Computed values

PBE0 predicts that CuAl7W12O48 (space group P1) (remark: the magnetic order is undecided) has a largest atomic magnetic moment of 1.22 μ_B and a saturation magnetisation μ_0M_s of 0.02 T. r²SCAN gives ScTiSn (space group P4/nmm) a largest atomic magnetic moment of 0.81 μ_B, a saturation magnetisation μ_0M_s of 0.00 T, an absolute value of the spin polarization at E_F of 0.00 % and an energetic preference for ferromagnetism over the lowest-lying alternative ordering of -4 meV per magnetic atom. r²SCAN gives Gd12Nb3PO28 (space group C2/m) (remark: the magnetic order is undecided) a largest atomic magnetic moment of 6.86 μ_B, a saturation magnetisation μ_0M_s of 0.56 T and an energetic preference for ferromagnetism over the lowest-lying alternative ordering of -3 meV per magnetic atom. r²SCAN predicts that ZrCd (space group P4/mmm) (remark: the magnetic order is undecided) has a largest atomic magnetic moment of 0.49 μ_B, a saturation magnetisation μ_0M_s of 0.00 T, an absolute value of the spin polarization at E_F of 0.00 % and an energetic preference for ferromagnetism over the lowest-lying alternative ordering of -4 meV per magnetic atom. r²SCAN predicts that PdAl7W12O48 (space group P1) (remark: the magnetic order is undecided) has a largest atomic magnetic moment of 0.57 μ_B, a saturation magnetisation μ_0M_s of 0.01 T and an energetic preference for ferromagnetism over the lowest-lying alternative ordering of 0.0 meV per magnetic atom. r2SCAN+U predicts that LuMoO3 (space group Pnma) has a largest atomic magnetic moment of 1.66 μ_B, a saturation magnetisation μ_0M_s of 0.00 T and an energetic preference for ferromagnetism over the lowest-lying alternative ordering of -51.8 meV per magnetic atom. r2SCAN+U gives Ca16Cr15O42(SO6) (space group P-1) (remark: the magnetic order is undecided) a largest atomic magnetic moment of 2.12 μ_B, a saturation magnetisation μ_0M_s of 0.11 T and an energetic preference for ferromagnetism over the lowest-lying alternative ordering of -11 meV per magnetic atom. r²SCAN predicts that UNiIr (space group Imma) has a largest atomic magnetic moment of 1.89 μ_B, a saturation magnetisation μ_0M_s of 0.45 T, an absolute value of the spin polarization at E_F of 54 % and an energetic preference for ferromagnetism over the lowest-lying alternative ordering of 30 meV per magnetic atom. r2SCAN0 predicts that Ag8Bi7TiF32 (space group I4/mmm) (remark: the magnetic order is undecided) has a largest atomic magnetic moment of 0.79 μ_B and a saturation magnetisation μ_0M_s of 0.02 T. r²SCAN gives Lu3Pd (space group Pnma) a largest atomic magnetic moment of 0.05 μ_B, a saturation magnetisation μ_0M_s of 0.06 T, an absolute value of the spin polarization at E_F of 3 % and an energetic preference for ferromagnetism over the lowest-lying alternative ordering of 5 meV per magnetic atom. HSE predicts that LiMg6CrO8 (space group P4/mmm) has a largest atomic magnetic moment of 2.47 μ_B, a saturation magnetisation μ_0M_s of 0.00 T and an energetic preference for ferromagnetism over the lowest-lying alternative ordering of -47 meV per magnetic atom. r²SCAN predicts that ZrFeAl (space group Cmcm) (remark: the magnetic order is undecided) has a largest atomic magnetic moment of 2.50 μ_B, a saturation magnetisation μ_0M_s of 0.00 T, an absolute value of the spin polarization at E_F of 0.00 % and an energetic preference for ferromagnetism over the lowest-lying alternative ordering of -3 meV per magnetic atom. r2SCAN+rVV10 predicts that Sc6RhTe2 (space group P-62m) (remark: the magnetic order is undecided) has a largest atomic magnetic moment of 0.09 μ_B, a saturation magnetisation μ_0M_s of 0.06 T, an absolute value of the spin polarization at E_F of 14 % and an energetic preference for ferromagnetism over the lowest-lying alternative ordering of 2 meV per magnetic atom. r²SCAN predicts that Ni3O2(O2)3 (space group R-3) has a largest atomic magnetic moment of 1.10 μ_B, a saturation magnetisation μ_0M_s of 0.47 T, an absolute value of the spin polarization at E_F of 100 % and an energetic preference for ferromagnetism over the lowest-lying alternative ordering of 20.6 meV per magnetic atom. r2SCAN+rVV10 gives ThHS (space group I4/mmm) (remark: the magnetic order is undecided) a largest atomic magnetic moment of 0.18 μ_B, a saturation magnetisation μ_0M_s of 0.11 T, an absolute value of the spin polarization at E_F of 18 % and an energetic preference for ferromagnetism over the lowest-lying alternative ordering of 0.0 meV per magnetic atom. r²SCAN gives Ba2LaRuO6 (space group C2/m) a largest atomic magnetic moment of 1.61 μ_B, a saturation magnetisation μ_0M_s of 0.00 T and an energetic preference for ferromagnetism over the lowest-lying alternative ordering of -33 meV per magnetic atom. In experiments on Ba2LaRuO6 (C2/m), the ordered moment is 1.96 μB (for Ru, give or take 0.1, by neutron diffraction). r²SCAN predicts that Co3S4 (space group Fd-3m) has a largest atomic magnetic moment of 2.00 μ_B, a saturation magnetisation μ_0M_s of 0.00 T and an energetic preference for ferromagnetism over the lowest-lying alternative ordering of -127.8 meV per magnetic atom. r²SCAN gives Ni5(PO4)4 (space group P-1) a largest atomic magnetic moment of 1.69 μ_B, a saturation magnetisation μ_0M_s of 0.00 T and an energetic preference for ferromagnetism over the lowest-lying alternative ordering of -12 meV per magnetic atom. HSE06+D3 gives TiW17Se36 (space group P-6m2) (remark: the magnetic order is undecided) a largest atomic magnetic moment of 0.20 μ_B and a saturation magnetisation μ_0M_s of 0.02 T. r²SCAN predicts that La2Si (space group I4/mmm) has a largest atomic magnetic moment of 0.11 μ_B, a saturation magnetisation μ_0M_s of 0.00 T, an absolute value of the spin polarization at E_F of 0.00 % and an energetic preference for ferromagnetism over the lowest-lying alternative ordering of -16.9 meV per magnetic atom. r²SCAN gives PtCuGe24Si32P6 (space group P1) (remark: the magnetic order is undecided) a largest atomic magnetic moment of 0.08 μ_B and a saturation magnetisation μ_0M_s of 0.01 T. r²SCAN predicts that FeRu16Si15 (space group Fm-3m) has a largest atomic magnetic moment of 3.34 μ_B, a saturation magnetisation μ_0M_s of 0.00 T, an absolute value of the spin polarization at E_F of 0.00 % and an energetic preference for ferromagnetism over the lowest-lying alternative ordering of -44 meV per magnetic atom. r2SCAN+U predicts that Cu23SnO24 (space group P-1) has a largest atomic magnetic moment of 0.64 μ_B, a saturation magnetisation μ_0M_s of 0.00 T and an energetic preference for ferromagnetism over the lowest-lying alternative ordering of -41 meV per magnetic atom. r²SCAN predicts that double perovskite Ca2FeReO6 has a largest atomic magnetic moment of 3.73 μ_B, a saturation magnetisation μ_0M_s of 0.31 T, an absolute value of the spin polarization at E_F of 100 % and an energetic preference for ferromagnetism over the lowest-lying alternative ordering of 82 meV per magnetic atom. Experiment gives it an ordered moment of 4 μB (for Fe, give or take 0.2, in one of two coexisting monoclinic phases, at 2 K, by neutron diffraction, on a powder) and a saturation moment per atom of 0.22 μB (double perovskite, 4.2 K, at 5 T).